{"formula": "Sb2Se3", "sg": "Pnma", "case": "sheet, 2 layers", "xc": "r2SCAN+D3(BJ)", "IP [eV]": 5.1, "experimental value": "Sb2Se3 (orthorhombic, Pbnm setting, Pnma): ionisation energy 5.13 eV ((100) face, XPS valence band edge and secondary electron cut-off)"}
{"formula": "WMoO6", "sg": "Pmc21", "case": "two-dimensional (2D) nanosheet, 1 monolayer", "xc": "r2SCAN+rVV10", "remark": "doubtful", "conduction band minimum below the vacuum level [eV]": 7.5}